Compound, Space group, System, Functional, Remark, Result, observed
Po2As2Se, R-3m, -, PET-MAD-S 1.6+D3(BJ) (machine-learned potential), -, volume per atom 27.3 A^3/atom, -
C4H10N4Se2, P-1, at 4 GPa, HSE06+D3, -, electron effective mass 2.05 m_0, -
Cd2WNbN4, P-6m2, -, OFR2, -, volume per atom 11.6 A^3/atom, -
TiVPd4, C2/m, -, PBEsol, without LO-TO splitting, ω_max(Γ) 268 cm^-1, -
Mg4RbSb3, P4/mmm, uniaxially strained by -0.5% along [001], AM05, -, volume per atom 31.0 A^3/atom, -
HgCaGe, P4/nmm, -, HSE06, doubtful: it includes the strain energy of another functional's geometry, formation energy from the elements -0.39 eV per atom, -
Pt3NiSi8, Pm-3m, "(110) plane strained biaxially by +2.4%, remaining dimensions unchanged", r2SCAN, -, electronic density of states near the Fermi level (within about 0.4 eV) 0.295 states/eV per atom; average in-plane stress (σxx + σyy)/2 (tensile > 0) 7.284 GPa, -
Cu3Se2, R32, biaxially strained by +2.4% in the (0001) plane, r2SCAN, -, ε⊥ (normal to the (0001) plane) -2.765 %, -
HgPb5S6, C2/m, biaxially strained by +0.8% in the (001) plane, HSE06, doubtful, harmonic mean of the directional hole effective masses 0.480 m_0, -
FeS6F2, P-1, NSP calculation, rev-vdW-DF2, doubtful: the gap is so narrow that the bands may be crossed or inverted, calculated energy band gap 0.13 eV, -
C4Cl3CoO4Ge, R3, pressurized to 0.5 GPa, r2SCAN+D3(BJ), -, volume per atom 18.2 A^3/atom, -
MnCu2SiSSe3, Cm, -, PBEsol, -, net magnetic moment μ 0.62 μB/atom, -
Zn3STe2, P3m1, -, GAM, -, minimum optical phonon frequency ω_min at the Γ point (imaginary modes negative) 32.46 cm^-1, -
In3S4, C2/m, -, PBEsol, -, volume per atom 22.7 A^3/atom, In3S4 (Fd-3m): volume = 22.02 Å³/atom (diffraction)
Co8Fe2WNb, P-4m2, biaxially strained by +2.25% in the (100) plane, PBEsol, -, electronic density of states near the Fermi level (within about 0.4 eV) 1.318 states/eV per atom; spin polarisation of the electronic states near the Fermi level -50.63 %; largest local magnetic moment (spin contribution) 2.666 μB; total energy per atom referenced to zero strain 14.21 meV/atom; average in-plane stress (σxx + σyy)/2 (tensile > 0) 8.578 GPa, -
GaCrCu2O4, P-3m1, parallel spin alignment, LDA, -, largest local magnetic moment (spin contribution) 2.644 μB, -
U3Si, I4/mmm, -, PBEsol+SOC, -, volume per atom 18.5 A^3/atom, U3Si (Pm-3m): volume = 20.52 Å³/atom (diffraction)
AuAg, Pmma, -, rSCAN, doubtful: it includes the strain energy of another functional's geometry, formation energy from the elements -0.06 eV per atom, "Ag0.5Au0.5 (alloy, Fm-3m): formation enthalpy = -0.95 kcal/mol (solid solution)"
SnTi3, Pmmn, -, PBEsol+DMFT, -, highest long-lived on-site d-electron moment in the paramagnetic (PM) phase 0.272 μB; maximum short-time (τ = 0) d-shell moment 1.694 μB; quasiparticle mass enhancement 1.294, -
Fe-langasite Fe3Sr3Si2SbO14, -, up-up-down spin configuration, r2SCANh, -, largest local magnetic moment (spin contribution) 3.814 μB; energy relative to the FM-initialized state -15.10 meV per Fe atom, "Fe3Sr3Si2SbO14 (P321): ordered moment = 4.31 μB (for Fe, 1.8 K, neutron powder diffraction)"
MnSrSi, P4/nmm, -, SevenNet-0 (machine-learned potential), -, C11 53.56 GPa; C12 1.87 GPa; C13 -0.19 GPa; C33 -0.30 GPa; C44 -0.08 GPa, -
MnSr3N3, P63/m, -, r2SCAN, -, calculated energy band gap 0.00 eV, -
In2Al3AuSe8, P-4, with the lattice vectors of AgAl3In2Se8, PBEsol, -, electron effective mass 0.14 m_0, -
CdV8, I4/mmm, -, PET-MAD-S 1.6 (machine-learned potential), -, minimum optical phonon frequency ω_min at the Γ point (imaginary modes negative) 103.2 cm^-1, -